Calculated properties

With r2SCAN+rVV10, we obtain for BTe (space group Fmm2) ([010], [100] shear strain component = +1.12%) an average distance from each atom to its closest neighbor of 2.006 Å, a shortest center-to-vertex distance in the Te coordination polyhedron of 2.302 Å and a maximum distance from Te to its first-shell neighbors of 2.304 Å.

With HSE06 hybrid DFT, we obtain for GaAuNa₂F₆ (space group C2/m) (fixed Ag₂AuGaF₆ cell) a calculated band gap Eg of 4.29 eV.

Calculations on SnCoRh₂ (space group I4/mmm) with DFT (PBEsol) yield a lattice parameter a of 3.995 Å, a c-axis length of 7.143 Å, a crystallographic density Dx of 11.17 g/cm3 and an average distance from each atom to its closest neighbor of 2.679 Å. Experiment gives SnCoRh2 (I4/mmm) a = 4.114, c = 6.906 Å (tetragonal, 293 K).

Calculations on Au₃CoZr₂ (space group P4mm) with DFT (PBEsol) yield a total magnetic moment per atom of 0.11 Bohr magnetons per atom.

Calculations on Ga₃In₂P₄As (space group Cm) with evGW@r2SCAN yield a calculated min. direct gap of 1.890 eV.

Calculations on C₂H₁₂Tl₂N₂ (space group P2₁/c) with r2SCAN+D4+SOC yield an average volume per atom of 11.0 Å^3/atom.

With rVV10, we obtain for C₃H₂₀N₄S₁₀ (space group Fmm2) (remark: doubtful) a direction-averaged hole mass mh (harmonic mean) of 4.344 m₀.

Calculations on Ta₈Ge (space group I4/mmm) with HSE06 hybrid DFT yield a DOS within ~0.2 eV of EF of 0.632 states/eV per atom.

With r2SCAN meta-GGA, we obtain for Ga₂Pt₄ScMg (space group Amm2) an average volume per atom of 16.3 Å^3/atom.

Calculations on HgZn3Se3Te (space group Imm2) with r2SCAN meta-GGA yield a direction-averaged hole mass mh (harmonic mean) of 0.204 m₀.

Calculations on C7H5IO2 (space group P21) with r2SCAN+D3(BJ) (remark: without LO-TO splitting) yield a maximum zone-center phonon frequency (no LO-TO splitting) of 3191 1/cm.

Calculations on C₅H₈Se₃ (space group C2/c) with r2SCAN+rVV10 yield a direction-averaged hole mass mh (harmonic mean) of 1.847 m₀.

With WC, we obtain for CoY (space group Cmcm) (ε_[100] = -2%, uniaxial) an average volume per atom of 19.1 Å^3/atom.

With DFT (PBEsol), we obtain for Cd₃BeMg₂Te₆ (space group P3m1) an elastic constant C13 of 29.17 GPa, an elastic constant C33 of 74.57 GPa, an elastic constant C44 of 12.04 GPa, a Poisson's ratio νH in the Hill approximation of 0.349, a longitudinal wave velocity of the polycrystalline aggregate of 3.453 km/s and a S-wave velocity of the polycrystalline material of 1.663 km/s.

Calculations on luzonite (Cu₃AsS₄) (under 3 GPa) with v2-sregTM (remark: doubtful: the gap is so narrow that the bands may be crossed or inverted) yield a calculated min. direct gap of 0.178 eV. Experimentally, Cu3AsS4 (I-42m) at ambient pressure has a band gap of 1.2 eV.

With SG4, we obtain for AlIn₄N₄As (space group R3m) (ε_[0001] = -1.2%, uniaxial) an average volume per atom of 16.3 Å^3/atom.